First-principles data

| Compound | Symmetry | System | measured | Functional | Calculated smallest direct gap [eV] |
|---|---|---|---|---|---|
| PbBrI | P3m1 | - | - | SCAN | 2.644 |
| β-CuBr | P63mc | - | CuBr (zinc blende, F-43m): band gap 3.07 eV (0 K, direct) | r²SCAN0 | 3.120 |
| rock-salt LiCl | Fm-3m | (110) in-plane biaxial strain of -2% | unstrained LiCl (NaCl structure, Fm-3m): band gap 9.4 eV | GW (G₀W₀@PBE) | 9.271 |
| Zn$_{2}$SSe | P3m1 | - | - | DFT-PBE | 1.586 |
| ScInN$_{2}$ | P-4m2 | - | - | PBE0 | 3.475 |
| CsRbMg$_{2}$Cl$_{6}$ | P-6m2 | -3% (0001) biaxial strain, out-of-plane dimension fixed | - | DFT-PBEsol | 4.904 |
| 1T-HfSe2 | P-3m1 | - | smallest direct gap 2.02 eV (1T, reflectivity) | PBE+D3(BJ) | 1.379 |
| InGaSe2 | P3m1 | - | - | rev-vdW-DF2 | 0.249 |